Calculated properties

Crystal & Space group & measured & Functional & Incompressibility [GPa] \\
\hline
cadmium orthosilicate & Fddd, No. 70 & bulk modulus 119.2 GPa (single crystal, 298 K, single-crystal X-ray diffraction in a diamond-anvil cell to 9.51 GPa) & BLYP & 99 \\
Ni3V2O8 & Cmce & bulk modulus 139 GPa (orthorhombic kagome staircase, 300 K, high-pressure synchrotron powder XRD) & PBEsol, Reuss's bound at 300 K, on the crystal relaxed again in that & 144 \\
rock-salt silver monochloride & - & bulk modulus 44.03 GPa & r2SCANh & 50 \\
phenakite (beryllium orthosilicate) & - & bulk modulus 212.8 GPa (phenacite, single crystal, 298 K, adiabatic) & PBE+D3 & 182 \\
FeOCl & Pmmn & bulk modulus 45 GPa (FeOCl type, 6 K, XRD equation of state) & vdW-DF2 & 39 \\
ε-FeSi & P213 & bulk modulus 168.9 GPa (ultrasonic interferometry with synchrotron X-rays) & optB88-vdW & 207 \\
monazite cerous phosphate & - & bulk modulus 121 GPa (polycrystal) & BLYP, Reuss's bound, as under hydrostatic pressure & 94 \\
alpha-beryllium monoxide & - & bulk modulus 214 GPa (room temperature or extrapolated to static limit) & vdW-DF-cx & 207 \\